Ti3O (P-31c): theory against experiment

Lattice constant c: calculated: r2SCAN 9.472 Å | measured: 9.533 Å (298 K); 9.56 Å (diffraction)
Lattice constant a: calculated: r2SCAN 5.133 Å | measured: 5.141 Å (298 K); 5.15 Å (diffraction)
Volume: calculated: r²SCAN+rVV10 13.4 Å³/atom; PBEsol 13.2 Å³/atom; SevenNet-l3i5 (machine-learned potential) 13.68 Å³/atom; r2SCAN 13.5 Å³/atom; PBE 13.67 Å³/atom | measured: 13.72 Å³/atom (diffraction)